Calculations on cubic AgLiNaP (space group F4̄3m) with PET-MAD-S 1.6 (machine-learned potential) yield a shear modulus (Hill average) of 19.94 GPa, a Young's modulus (Hill average) of 53.32 GPa, an elastic constant C11 of 71.08 GPa, an elastic constant C12 of 46.37 GPa, an elastic constant C44 of 27.47 GPa and a Poisson's ratio (Hill average) of 0.337.
With SevenNet-l3i5 (machine-learned potential), we obtain for triclinic Ga₂MnS₂Se₂ (space group P1) (remark: without LO-TO splitting) a highest zone-center phonon frequency of 315 cm-1.
With WC, we obtain for trigonal LaPb₂S₃ (space group P3̄m1) a density of states within about 0.2 eV of the Fermi level of 0.588 states/eV per atom.
With rSCAN, we obtain for hexagonal PtSrAs (space group P6₃/mmc) a formation energy of -1.13 eV/atom.
Calculations on rhombohedral Ag₂GeCdCl₆ (space group R3) with r²SCAN yield a hole mass (harmonic mean over directions) of 1.526 m_e.
Calculations on rhombohedral SnCdNa₂Br₆ (space group R3) with PET-MAD-S 1.6 (machine-learned potential) yield an elastic constant C44 of 11.24 GPa, a Poisson's ratio (Hill average) of 0.330, a longitudinal speed of sound in a polycrystal of 2.964 km/s, a transverse speed of sound in a polycrystal of 1.492 km/s and an elastic Debye temperature of 158.9 K.
With PET-OMAD-S (machine-learned potential), we obtain for HgZn2Te3 (space group P3m1) (+2.4% shear strain between [1-100] and [11-20]) a lowest optical phonon at the zone centre (negative if imaginary) of 22.54 cm⁻¹.
Calculations on trigonal InNaS₂ (space group P3̄m1) with GGA-PBEsol yield a static dielectric constant of 14.0.
With HSE06, we obtain for CsSbTe2 (space group R-3m) a computed smallest direct gap of 1.675 eV.
Calculations on Ti2HfRh3 (space group P4/mmm) with SevenNet-l3i5 (machine-learned potential) yield a lowest optical phonon at the zone centre (negative if imaginary) of -30.15 cm⁻¹.
With GGA-PBEsol, we obtain for cubic Rb₃TeF (space group Pm3̄m) (biaxial ε_∥ = +1%, (001) plane) an energy relative to the unstrained cell of 0.706 meV/atom and a mean in-plane stress, positive in tension of 0.440 GPa.
Calculations on tetragonal CaSiN₂ (space group I4̄2d) with HSE06 yield a lowest optical phonon at the zone centre (negative if imaginary) of 149.4 cm⁻¹.
Calculations on rhombohedral HfNa₂TeO₆ (space group R3̄) with SCAN yield a computed smallest direct gap of 3.738 eV.
With MACE-MPA-0+D3(BJ) (machine-learned potential), we obtain for tetragonal MgLiKSe₂ (space group I4̄m2) an elastic constant C44 of 6.12 GPa, a Poisson's ratio (Hill average) of 0.303, a longitudinal speed of sound in a polycrystal of 3.909 km/s, a transverse speed of sound in a polycrystal of 2.078 km/s and an elastic Debye temperature of 238.1 K.
With LDA, we obtain for KInO2 (space group P63/mmc) (remark: doubtful) a hole mass (harmonic mean over directions) of 1.685 m_e.
With HSE06, we obtain for orthorhombic ZnHg₃CdSe₅ (space group Imm2) (at 8 gigapascals) a computed band gap of 0.79 eV.
Calculations on orthorhombic Cu₂Na₄PSb (space group Amm2) with r²SCAN yield a volume of 21.9 Å³/atom.
With GGA-PBEsol, we obtain for monoclinic NaK₃Cs₂H₄Cl₂ (space group C2) a lowest optical phonon at the zone centre (negative if imaginary) of 38.48 cm⁻¹, a mean electronic relative permittivity of 2.530 and a long-wavelength refractive index (mean over directions) of 1.591.
Calculations on ZrGe2C3 (space group Imm2) with GGA-PBEsol yield a hole mass (harmonic mean over directions) of 0.667 m_e, a shear modulus (Hill average) of 53.49 GPa, a Young's modulus (Hill average) of 144.4 GPa, a Poisson's ratio (Hill average) of 0.350 and a longitudinal speed of sound in a polycrystal of 6.403 km/s.
With HSE12s, we obtain for SrAlN (space group P4/nmm) a computed band gap of 0.00 eV.
With GGA-PBEsol, we obtain for orthorhombic W₂VC₂ (space group Immm) (remark: without LO-TO splitting) a highest zone-center phonon frequency of 716 cm-1.
Calculations on cubic SnRh₃ (space group Pm3̄m) with HSE06 yield a formation energy of -0.41 eV/atom.
With v2-sregTM, we obtain for trigonal SnSeTe (space group P3̄m1) (biaxial ε_∥ = +3%, (0001) plane) a computed band gap of 0.00 eV.
Calculations on tetragonal VLiBeO₄ (space group I4̄) (biaxial ε_∥ = +2.25%, (100) plane) with optB88-vdW yield a computed band gap of 3.43 eV.
Calculations on monoclinic SnCd₂Se₃S (space group Cm) with GGA-PBEsol yield a hole mass (harmonic mean over directions) of 0.312 m_e, a shear modulus (Hill average) of 12.79 GPa, a Young's modulus (Hill average) of 32.95 GPa, a highest zone-centre vibration of the computed cell of 319.7 cm⁻¹, an energy of mixing from Cd2SnSe4 and Cd2SnS4 in the I-42m structure of 1.216 meV/atom and a Poisson's ratio (Hill average) of 0.288.
Calculations on tetragonal W₂V (space group I4/mmm) (under +1.5% shear between [001] and [110]) with MACE-MPA-0 (machine-learned potential) (remark: without LO-TO splitting) yield a highest zone-center phonon frequency of 282 cm-1.
With GGA-PBEsol, we obtain for cubic ordered Hf₀.₅Zr₀.₅Mo₂ (space group F4̄3m) a lowest optical phonon at the zone centre (negative if imaginary) of 139.1 cm⁻¹.
Calculations on IrPt2Cu (space group Pmmm) with LDA yield a formation energy of 0.02 eV/atom.
Calculations on monoclinic AsNS₂F₆ (space group C2/m) (at 1 gigapascals) with HSE06+D3(BJ) (remark: without LO-TO splitting) yield a highest zone-center phonon frequency of 1578 cm-1.
With PBEsol+D3(BJ), we obtain for chalcopyrite AlAgSe₂ (at 1 gigapascals) a volume of 23.0 Å³/atom. In the lab, AlAgSe2 (I-42d) at ambient pressure shows a volume of 23.83 Å³/atom (diffraction).
With r2SCAN+D3(BJ), we obtain for trigonal PtSnS₄ (space group P3m1) (periodic 1/1 multilayer) a hole mass (harmonic mean over directions) of 1.189 m_e and a highest zone-centre vibration of the computed cell of 366.8 cm⁻¹.
With r²SCAN, we obtain for tetragonal Al₃PtCa (space group I4mm) a phonon-limited resistivity at 300 K of 12.3 μΩ cm.